Simulation summary

Formula; Space group; Case; Theory; Atomic volume [Å^3/atom]; measured
Zn2Al2Se5; P-3m1; -; SevenNet-l3i5+D3(BJ) (machine-learned potential); 22; -
K2AuBi; Cmcm; -; PBEsol; 34; -
Cu2As; Fm-3m; -; r²SCAN; 15; Cu2As (P4/nmm): volume 14.21 Å³/atom (diffraction)
CaNi2GaSi; I4mm; -; rMS-RPBEl; 16; -
Ir5Pt; Cmmm; +2% isotropic strain within the (001) plane; HSE06; 14; -
ZrTa3Si4Te4; I4mm; +1.2% biaxial strain in the (001) plane; rVV10; 22; -
CdZn2SeTe2; I-4m2; -; Stillinger-Weber (force field); 28; -
gamma-Ca2SiO4; -; -; MACE-MPA-0 (machine-learned potential); 14; volume 14.02 Å³/atom (diffraction)
SrCoS2O8; C2/m; -; r²SCAN; 13; -
La3BiSe3; C2/m; -; r²SCAN; 37; -
Pt5GaP; P4/mmm; -1.5% uniaxial strain along [110]; HSE06; 15; -
Rh2ZnAl; P4/mmm; -; r²SCAN; 13; -
ordered Mg0.2Cd0.8Te; R3m; +1.5% strain applied along the [1-100] axis; HSE06; 35; -
ordered AlP0.5As0.5; Pmc21; -; PBEsol; 22; -
SnGeSi4; P3m1; -; vdW-DF3-opt2; 23; -
ZrMoSe3Te; P3m1; -; r2SCAN+rVV10; 24; -
ZrSi2CGe2; Imm2; +3% isotropic strain within the (100) plane; PBEsol; 19; -
Ga3Al2N4P; Cm; -; SevenNet-l3i5 (machine-learned potential); 13; -
KLi2F3; Immm; -0.8% biaxial strain in the (010) plane; PBEsol; 11; -
WAl; P4/mmm; -; LDA; 15; -
CsAgAsCl6; C2; -0.5% strain applied along the [001] axis; PBEsol; 32; -
ordered Si0.75Sn0.25; Pm-3m; -; r²SCAN; 18; -
InHf2Ti; P4/mmm; -; r²SCAN; 21; -
SrAu; R-3m; -; HISS+SOC; 37; SrAu (P21/m): volume 29.10 Å³/atom (diffraction)
Hf2O; P-3m1; -; LDA; 14; -
Ca6Ni3Pd2Rh; Immm; -; HISS; 21; -
cubic Na3Sb; -; +1% strain applied along the [001] axis; TPSS; 27; unstrained Na3Sb (P63/mmc): volume 29.48 Å³/atom (diffraction)
PtBiTe; Pmn21; +1.6% strain applied along the [001] axis; r²SCAN; 27; -
CuPd2Al4; Cmmm; -; r²SCAN; 15; -
TaMo5; Cmmm; -; HSE06; 16; -
LaCo2Ge2; I4/mmm; -; rev-vdW-DF2; 17; -
RbLiZrF6; P312; -; HSE06; 18; -